| Compound | Space group | System | Theory | Remark | Result | experimental value |
|---|---|---|---|---|---|---|
| Ge₂Ni₇Si | I4/mmm | (100) surface plane, 3.6 Å film | HISS | - | density of states within about 0.2 eV of the Fermi level 0.485 states/eV per atom | - |
| As₄S₃Sc₈ | C2/m | point defect V_Sc× (next to 2 As and 3 S), 30-atom cell | r2SCAN | - | density of states within about 0.4 eV of the Fermi level 0.372 states/eV per atom | - |
| CdHgS2 | R-3m | - | HSE06 | - | calculated widest gap near the Fermi level 1.674 eV; calculated gap between filled and empty levels 1.674 eV | - |
| Hf₂Se₈TaTi | P2/m | point defect Nb_Hf (site 1 of 2), 1 in 4 | optB88-vdW | - | density of states within about 0.4 eV of the Fermi level 0.448 states/eV per atom | - |
| MnCo3 | R-3m | - | HLE17 | doubtful: the result may owe much to the strain of another method's geometry | net moment 2.10 μB per atom | Co0.75Mn0.25 (alloy, Fm-3m): saturation moment per atom 0.5 μB (magnetisation) |
| Ga₅Hf₂Mo | I4/mmm | point defect Ga_Mo×, 32-atom cell, from the pure elements | r2SCAN+SOC | doubtful: it includes the strain energy of another functional's geometry | defect formation energy -0.97 eV | - |
| SiTc | P2₁3 | point defect Pb_Si, 1 in 16 | r2SCAN | - | substitution energy 3.66 eV | - |
| MgSb₂Zr | P-3m1 | point defect Cu_Mg, 1 in 9 | r2SCAN | - | lattice constant a 4.128 Å; lattice constant c 6.848 Å; mean distance from the doped site to its 6 nearest neighbours 2.852 Å; change in volume per atom -1.427 % | - |
| Fe₄MnTi | F-43m | point defect V_Ti×, 24-atom cell, from the pure elements | SevenNet-l3i5 (machine-learned potential) | - | defect formation energy 3.59 eV | - |
| In₃Pd₂ | P-3m1 | point defect Li_In (6-fold site), 1 in 18 | HSE06 | doubtful | substitution energy -0.11 eV | - |
| GeSY | P4/nmm | (101) surface plane, 10.3 Å film | PBEsol | doubtful | density of states within about 0.2 eV of the Fermi level 0.202 states/eV per atom | - |
| BaSiSr | F-43m | (110) surface plane, 13.6 Å film | N12-SX | - | calculated band gap 0.35 eV | - |